* tetragonal MgTe3 (No. 113): PBE bulk modulus K 16 GPa
* orthorhombic Sr2HfZrO6 (No. 38): PBE electron effective mass m* 0.59 mₑ
* Bi3SbSe6, two-dimensional (2D) nanosheet, uniaxial strain ε_yy = -1%, y in-plane and ⊥ shortest lattice vector: PBE conduction band minimum below the vacuum level 4.69 eV
* tetragonal Ag4PdNiSn2 (No. 115), [001], [110] shear strain component = +1.5%: PBEsol average nearest-neighbor distance 2.736 Å, shortest center-to-vertex distance in the Ag coordination polyhedron 2.761 Å, longest Ag bond length in the first coordination shell 3.035 Å
* tetragonal Ta3Ru2 (No. 123), at 4.5 gigapascals: PBEsol change in cell volume -1.649 %
* orthorhombic EuPtSn (No. 62): PBE+U enthalpy of formation -0.87 eV per atom
* ilmenite magnesium metastannate: PBEsol electron effective mass m* 0.29 mₑ
* hexagonal BaZrNi10 (No. 191): PBEsol net spin moment 0.26 Bohr magnetons per atom
* tetragonal CsBiZr2O6 (No. 123): PBEsol calculated density 7.190 g/cm3, average nearest-neighbor distance 2.227 Å, lattice parameter along the a axis 4.163 Å, c-axis lattice parameter 8.267 Å, average distance from the Cs site to its 12 nearest neighbors 3.094 Å
* VW3 (Cmmm), -0.5% biaxial strain in the (001) plane: r²SCAN N(E) within ~0.2 eV of E_F 0.445 states/eV per atom
* orthorhombic SiGe (No. 51), [010], [100] shear strain component = +3.6%: GFN1-xTB (tight binding) minimum optical phonon frequency ω_min at the Γ point (imaginary modes negative) 81.02 cm^-1
* orthorhombic CdSnSSe (No. 38), at 6 gigapascals: PBEsol N(E) within ~0.2 eV of E_F 0.211 states/eV per atom, avg. Fermi velocity v_F 5.973 10⁵ m/s
* rhombohedral CdAl4 (No. 166), -1% axial strain in the [11-20] direction: PBEsol N(E) within ~0.2 eV of E_F 0.425 states/eV per atom, total energy per atom referenced to zero strain 0.210 meV per atom, applied uniaxial stress (σ > 0 for tension) -0.415 GPa
* orthorhombic BaTeF6 (No. 43), -2% axial strain in the [010] direction: PBEsol mean atomic volume 15.7 A^3/atom; vs measured: unstrained BaTeF6 (Fdd2): volume = 16.11 Å³/atom (diffraction)
* InGaN2 (P-4m2), -3% biaxial strain in the (001) plane, other dimensions held: PBE total energy per atom referenced to zero strain 26.23 meV per atom, average in-plane normal stress (+ tensile, − compressive) -10.72 GPa
* hexagonal CrP (chromium phosphide) (No. 194): PBE mean atomic volume 12.3 A^3/atom; vs measured: CrP (Pnma): volume = 12.47 Å³/atom (diffraction)
* tetragonal ZnCdTe2 (No. 115), at 4.5 gigapascals: PBEsol calculated band-gap energy 1.25 eV
* tetragonal Al2AsSb (No. 115): LDA elastic modulus C13 46.99 GPa, elastic modulus C33 97.81 GPa, elastic modulus C44 46.49 GPa
* GeS2, sheet, +3% uniaxial strain in its plane, at right angles to a shortest lattice vector, other dimensions held: vdW-DF-cx ionization potential 5.33 eV
* B2 HfCo: PBE isotropic shear modulus μ (Hill approximation) 61.64 GPa, elastic modulus C11 235.4 GPa, elastic modulus C12 104.8 GPa, elastic modulus C44 59.31 GPa, highest spin magnetic moment among all atomic sites 0.923 μB, Hill-averaged Poisson ratio 0.318
* tetragonal InSc4Al2N7 (No. 107): PBE (remark: doubtful: the gap is so narrow that the bands may be inverted) electron effective mass m* 0.26 mₑ
* SnSi2 (C2/m), +2% uniaxial strain along [001]: PBEsol N(E) within ~0.4 eV of E_F 0.173 states/eV per atom, total energy per atom referenced to zero strain 2.808 meV per atom, applied uniaxial stress (σ > 0 for tension) 1.734 GPa
* α-Zn3P2 (P42/nmc), +0.8% uniaxial strain along [100]: SevenNet-l3i5 (machine-learned potential) total energy per atom referenced to zero strain 0.289 meV per atom, applied uniaxial stress (σ > 0 for tension) 0.603 GPa
* trigonal Sc2TaNbN4 (No. 156): PET-MAD-S 1.6 (machine-learned potential) mean atomic volume 10.8 A^3/atom